Crystal	Space group	Functional	Result	measured
monoclinic silver rhodanide	-	HSE06	calculated bandgap 3.5 eV	AgSCN (C2/c): band gap 3.4 eV (powder, nanostructure, diffuse reflectance)
Br2 Cl1 Nb1 O1	C2	r2SCAN+rVV10 shifted to the HSE06 gap	refractive index n (λ → ∞) 2.20; electronic dielectric constant 4.85; 589 nm refractive index 2.34; long-wavelength refractive-index anisotropy 0.225; Δn at 589 nm 0.312; Abbe number Vd 10	-
Hf3Zr3VBi2	P-62m	r2SCAN	closest Hf–V contact distance 2.65 angstrom; closest Zr–V contact distance 3.05 angstrom; closest Hf–Bi contact distance 3.06 angstrom	-
La2Ni3RuGa4	P-4m2	r2SCAN	C11 170 GPa; C12 77.0 GPa; C13 89.0 GPa; C33 153 GPa; C44 42.0 GPa; C66 32.3 GPa	-
platinum monogermanide	P6₃/mmc	r2SCAN	ε2 at 3 eV excluding the intraband (Drude) term 8.5; ε2 at 5 eV excluding the intraband (Drude) term 9.3	-
Cu1 La2 S5 Ti1	Cmc2₁	r2SCAN	average Bader volume of La 20.2 Å³; average Bader volume of Cu 12.4 Å³; average Bader volume of Ti 10.2 Å³; average Bader volume of S 24.5 Å³	-
Li4 Np1 Sc3 Se8	R-3m	r2SCAN	me* in the ab plane 0.57 mₑ; me*[001] 0.97 mₑ	-
Cu1 Ir3 Y2	R-3m	r2SCAN	Re εr at 633 nm wavelength -2.5; absorptive part ε2 of the complex permittivity for 633 nm light 20	-
As2 Cs1 S4	P-1	r2SCAN+rVV10	ΔHf -0.5 eV per atom	-
Ga1 Ir1 Sr1	P4/nmm	r2SCAN	ΔHf -0.6 eV per atom	-
Ge1 P3 Sc8 Se4	R-3m	r2SCAN	phosphorus 3p occupation number per atom 4.1; mean energy of the filled phosphorus 3p states measured from the Fermi level -3.51 eV; selenium 4p occupation number per atom 4.8; mean energy of the filled selenium 4p states measured from the Fermi level -4.65 eV	-
Al3 Co2 Nb1	P4/mmm	r2SCAN	d(log moment)/d(log volume) 3.25; bulk modulus of elasticity 165 GPa	-
YbFeTeO6	P-31c	r2SCAN+U	ytterbium 5d occupation number per atom 1.1; ytterbium 5d band centre (filled states only, valence band top at zero) -3.46 eV; ytterbium 4f occupation number per atom 13.1; ytterbium 4f band centre (filled states only, valence band top at zero) -1.61 eV; iron 3d occupation number per atom 5.6; iron 3d band centre (filled states only, valence band top at zero) -5.74 eV	-
Pt2Cu2Au	Cmmm	r2SCAN	Re εr at 633 nm wavelength -14; absorptive part ε2 of the complex permittivity for 633 nm light 18	-
Ba2Ag3Sn	Fmmm	r2SCAN	ΔHf -0.4 eV per atom	-
Os1 Sm3	Pnma	r2SCAN	average Bader volume of Sm 25.7 Å³; average Bader volume of Os 36.0 Å³	-
Ce2 K3 Pb1 S6	C2/m	r2SCAN+rVV10	volume per atom 27 Å^3/atom	-
Ge4 Pt3 Rh1 Sr2	P-4m2	r2SCAN	site-projected magnetic moment of Rh 0.20 Bohr magnetons	-
Na2HgS2	Pbca	r2SCAN	closest Hg–S contact distance 2.33 angstrom; closest Na–S contact distance 2.73 angstrom	-
Pd2 Ru1 Y8	C2/m	r2SCAN	Y 4d contribution to N(EF) in states per eV per Y atom 0.97; Ru 4d contribution to N(EF) in states per eV per Ru atom 0.31; Pd 4d contribution to N(EF) in states per eV per Pd atom 0.19	-
N1 S2 Se3 Y6	C2/m	r2SCAN	volume-normalized absorption cross section of a small nanosphere in water (400–700 nm) 35 μm²/μm³; volume-normalized absorption cross section of a small nanosphere in water (700–1350 nm) 6.4 μm²/μm³	-
Cr1 O6 Rb1 Re1	C2	r2SCAN+U	calculated Eg (direct) 1.20 eV; calculated E_gap with SO coupling 1.16 eV	-
Ga1 I2 Na1	P4/mmm	r2SCAN+rVV10 shifted to the HSE06 gap	index of refraction at 589 nm for light polarized perpendicular to the c-axis 2.83; c-axis refractive index at 589 nm 2.90	-
Rh2InGe	Pmmn	r2SCAN	germanium 4s occupation number per atom 1.4; mean energy of the filled germanium 4s states measured from the Fermi level -9.33 eV; germanium 4p occupation number per atom 2.5; mean energy of the filled germanium 4p states measured from the Fermi level -3.96 eV	-